Within DFT (LDA), Ge1 Pt1 in Pm3̄m is found to have a volume per atom of 15.1 Å3/atom. Experimentally, Ge1 Pt1 (Pnma) has a volume of 16.08 Å³/atom (diffraction). Within DFT-r2SCAN, Ag1 Cl2 Li1 in R3̄m is found to have a directional harmonic mean hole mass ⟨1/mh*⟩⁻¹ of 1.072 m₀. A sheet of In2TeSe was studied in DFT-PBE (remark: doubtful), where its conduction band minimum below the vacuum level equals 4.31 eV. Within HSE06@PBE, Al3 Ga2 N8 Y3 in Pm is found to have a calculated Eg (direct) of 3.076 eV. Ge1 N4 Si2 in Pm (biaxially strained by +1.6% in the (001) plane) was studied in DFT-PBE, where its distance from silicon to the furthest atom in its first coordination sphere equals 1.805 Å and its strain along the (001) plane normal equals -1.209 %. N3 Nb1 Ta1 Zr1 in Imm2 was studied in DFT-PBE, where its a equals 3.143 Å, its b lattice parameter equals 4.472 Å, its c equals 9.584 Å, its density ρ equals 10.04 g/cm3, its average distance from each atom to its closest neighbor equals 2.211 Å and its d_min(Nb–first shell) equals 2.234 Å. Within PBE+U, Cr3 O14 Sr5 V2 in P1 is found to have a largest on-site spin moment of 2.860 Bohr magnetons. Hf2 O8 Ti1 Zr1 in P4̄2m (ε_[100] = +1.5%, uniaxial) was studied in DFT-PBE, where its calculated band gap equals 3.42 eV. Within DFT-PBE, Hf2 O10 Zr3 in I4/mmm is found to have a volume per atom of 11.1 Å3/atom. Mg1 S6 Se2 Zn7 in P3m1 (biaxially strained by +1.5% in the (0001) plane) was studied in DFT-PBEsol, where its directional harmonic mean hole mass ⟨1/mh*⟩⁻¹ equals 0.400 m₀, its strain energy per atom equals 3.739 meV per atom and its avg. in-plane stress (+ = tension) equals 2.038 GPa. RbCdSb in P4/nmm was studied in DFT-PBEsol, where its elastic modulus C44 equals 8.73 GPa, its isotropic Poisson ratio (VRH) equals 0.273, its vL (polycrystal) equals 2.703 km s⁻¹, its transverse acoustic velocity vT in polycrystalline form equals 1.510 km s⁻¹ and its elastic Debye temperature θD equals 155.8 K. Within PBE+D3(BJ), CsRbAgInCl6 in F-43m is found to have a volume per atom of 28.5 Å3/atom.